breithauptite (nickel antimonide) in #194 | PET-OMAD-S (machine-learned potential) | compression modulus: 114 GPa
Mo2W in #139 | GGA-PBEsol | lowest optical-branch frequency at the BZ center (negative for an imaginary mode): 161.8 cm-1 | basal-plane resistivity due to electron-phonon scattering at 300 K: 5.683 μΩ-cm | c-axis resistivity due to electron-phonon scattering at 300 K: 5.807 μΩ-cm | EPC constant λ: 0.377 | electron mean free path at 300 K: 13.32 nm
CrB-type nickel monoboride | LDA (VWN) | D(E) averaged from about 0.2 eV below to about 0.2 eV above EF: 0.284 states/eV per atom | average electron speed at the Fermi level: 4.546 10⁵ m/s
ZrPtGe in F-43m, +1% biaxial strain in the (111) plane | MACE-MPA-0 (machine-learned potential) | average volume per atom: 20.0 Å³/atom; vs observed: unstrained ZrPtGe (Pnma): volume = 16.91 Å³/atom (295 K, diffraction)